Simulation summary

We ran HSE on Lu3O4F (space group C2/m) and found that its computed min. direct gap is 5.76 eV. We ran HSE on Ba5Sn6O15 (space group P-3m1) and found that its computed min. direct gap is 2.63 eV and its computed fundamental gap including spin–orbit effects is 2.59 eV. We ran HSE06+D3 on WSe2 (space group P-6m2) and found that its computed min. direct gap is 2.23 eV, its computed fundamental gap including spin–orbit effects is 1.33 eV, its ρ$_{calc}$ is 9.10 g/cm3 and its formation energy with respect to competing phases is 55 meV atom⁻¹. Experiment gives WSe2 (P-6m2) an optical gap of 1.66 eV (film, 1 layer, 300 K, micro-photoluminescence). Experiment gives WSe2 (P63/mmc) a smallest direct gap of 1.62 eV (300 K, piezoreflectance). Experiment gives WSe2 (hexagonal, P63/mmc) a density of 9 g/cm³. When CdAlSiAs3 (space group Cc) is calculated with HSEsol, the computed min. direct gap is 2.12 eV, the computed fundamental gap including spin–orbit effects is 1.75 eV, the ρ$_{calc}$ is 4.70 g/cm3 and the formation energy with respect to competing phases is 15 meV atom⁻¹. We ran HSE on AcTaO$_{4}$ (space group Pca2$_{1}$) and found that its computed min. direct gap is 4.98 eV. We ran HSE on Cs$_{2}$Nd$_{2}$(SeO$_{3}$)(TeO$_{3}$)I$_{4}$ (space group Pm) (remark: 4f levels left out) and found that its computed min. direct gap is 4.55 eV and its computed fundamental gap including spin–orbit effects is 4.21 eV. We ran HSE on rhombohedral antimony telluride (space group R$\bar{3}$m) and found that its computed min. direct gap is 0.48 eV. We ran HSE on beta-bismuth tantalate and found that its computed min. direct gap is 4.27 eV, its computed fundamental gap including spin–orbit effects is 3.84 eV, its ρ$_{calc}$ is 9.19 g/cm3 and its formation energy with respect to competing phases is 13 meV atom⁻¹. In experiments on it, the band gap is 2.77 eV (powder, UV-visible diffuse reflectance). In experiments on BiTaO4 (phase not stated), the density is 9.149 g/cm³ (from XRD lattice parameters). When La$_{4}$Bi$_{2}$Mn$_{2}$O$_{4}$Te (space group I4/mmm) is calculated with HSE, the computed min. direct gap is 1.27 eV, the ρ$_{calc}$ is 7.21 g/cm3 and the formation energy with respect to competing phases is 9 meV atom⁻¹. We ran HSE on ZnInGaSnO$_{6}$ (space group R3) and found that its computed min. direct gap is 3.31 eV, its ρ$_{calc}$ is 6.93 g/cm3 and its formation energy with respect to competing phases is 86 meV atom⁻¹. When lithium azide (space group C2/m) is calculated with r²SCANh, the computed min. direct gap is 5.44 eV, the ρ$_{calc}$ is 1.91 g/cm3 and the formation energy with respect to competing phases is 45 meV atom⁻¹. Experiment gives it a density of 1.8 g/cm³. We ran r²SCAN+rVV10 on In$_{5}$As$_{3}$Se$_{3}$ (space group Pmm2) and found that its computed min. direct gap is 0.40 eV. We ran HSE06+D3 on SrBi$_{2}$O$_{4}$ (space group R$\bar{3}$m) and found that its computed min. direct gap is 3.66 eV, its ρ$_{calc}$ is 7.24 g/cm3 and its formation energy with respect to competing phases is 78 meV atom⁻¹. Experimentally, SrBi2O4 (C2/m) has a density of 7.392 g/cm³ (from XRD lattice parameters). When barium hexafluorogermanate (space group R$\bar{3}$m) is calculated with HSE, the computed min. direct gap is 8.51 eV and the computed fundamental gap including spin–orbit effects is 8.51 eV. When Sb$_{3}$AsO$_{6}$ (space group P2$_{1}$) is calculated with HSE, the computed min. direct gap is 4.80 eV, the ρ$_{calc}$ is 4.32 g/cm3 and the formation energy with respect to competing phases is 24 meV atom⁻¹. We ran r²SCAN+rVV10 on GaAlSi2As2 (space group Pmn2_1, orthorhombic) and found that its computed min. direct gap is 0.98 eV.